{"formula": "CePd2Zn9", "sg": "I41/amd", "case": "neutral Zn vacancy", "xc": "r2SCAN meta-GGA", "vacancy-induced Δμ_tot [μB]": 0.04}
{"formula": "ScO", "sg": "Pmmn", "xc": "r2SCAN meta-GGA", "remark": "metallic, and in good metals electrons carry most of the heat", "electronic contribution to the thermal conductivity at 300 K (Wiedemann–Franz law) [W/(m K)]": 18.00, "average sound velocity vm [km s⁻¹]": 4.56, "maximum sound velocity over all directions [km s⁻¹]": 8.34, "lowest elastic wave velocity along any direction [km s⁻¹]": 3.35, "polycrystalline acoustic impedance [MRayl]": 27.4, "minimum lattice thermal conductivity at 300 K (Cahill model) [W/(m K)]": 1.19}
{"formula": "KNdW2O8", "sg": "C2/m", "xc": "HSE06 hybrid DFT", "remark": "4f levels left out", "theoretical Eg (direct) [eV]": 5.18, "theoretical Eg (with SOC) [eV]": 5.10}
{"formula": "tetragonal Hf5Si4", "sg": "P4_12_12, tetragonal", "case": "(1 1 0)-oriented surface", "xc": "r2SCAN meta-GGA", "work function φ [eV]": 4.4}
{"formula": "SrFe2(P2O7)2", "sg": "P-1", "case": "(110) surface", "xc": "r2SCAN meta-GGA", "surface energy [J/m^2]": 1.0}
{"formula": "Ga4SbAs3", "sg": "P-43m", "xc": "r2SCAN+rVV10", "modulus of rigidity (G) [GPa]": 43, "Young's modulus E [GPa]": 107}
{"formula": "hexagonal NiMoP2", "sg": "P6_3/mmc, hexagonal", "case": "(0001)-oriented surface", "xc": "RPBE", "remark": "on (0001), with the saddle 0.17 eV below the gas", "activation barrier Ea for dissociating gaseous H2 on the surface, calculated with the RPBE functional [eV]": 0.00}
{"formula": "pyrochlore Mn2Tl2O7", "xc": "r2SCAN meta-GGA", "ΔHf [eV per atom]": -1.5}
{"formula": "tetragonal SnCd2Se4", "sg": "I-4, tetragonal", "xc": "r2SCAN+rVV10", "theoretical VBM–CBM gap [eV]": 1.2}
{"formula": "rhombohedral SnAg3Mg4", "sg": "R-3m, rhombohedral", "xc": "r2SCAN meta-GGA", "ΔHf [eV per atom]": -0.2}
{"formula": "Pd20Sb7", "sg": "R-3", "case": "(2-1-13) surface", "xc": "r2SCAN+rVV10", "surface energy [J/m^2]": 1.6}
{"formula": "UPt3", "sg": "Pm-3m", "expt.": "UPt3 (P63/mmc): volume 17.62 Å³/atom (diffraction)", "xc": "r2SCAN meta-GGA", "V/N [Å^3/atom]": 18}
{"formula": "hexagonal Ga2Ag3Ba", "sg": "P6/mmm, hexagonal", "xc": "r2SCAN meta-GGA", "mass density [g/cm^3]": 7.53, "energy relative to competing phases [meV per atom]": 89, "atomization energy per atom [eV per atom]": 2.93, "electronic density of states at the Fermi level N(EF) [per eV per atom]": 0.63}
{"formula": "K2PbIn2O6", "sg": "C2/m", "xc": "r2SCAN meta-GGA", "compression modulus [GPa]": 76}
{"formula": "La2MgAl3", "sg": "R-3m", "xc": "r2SCAN+rVV10", "mass density [g/cm^3]": 4.55, "energy relative to competing phases [meV per atom]": 0, "atomization energy per atom [eV per atom]": 4.03, "electronic density of states at the Fermi level N(EF) [per eV per atom]": 0.51}
{"formula": "monoclinic TiSeCl", "sg": "P2_1/m, monoclinic", "xc": "HSE06+D3", "V/N [Å^3/atom]": 22}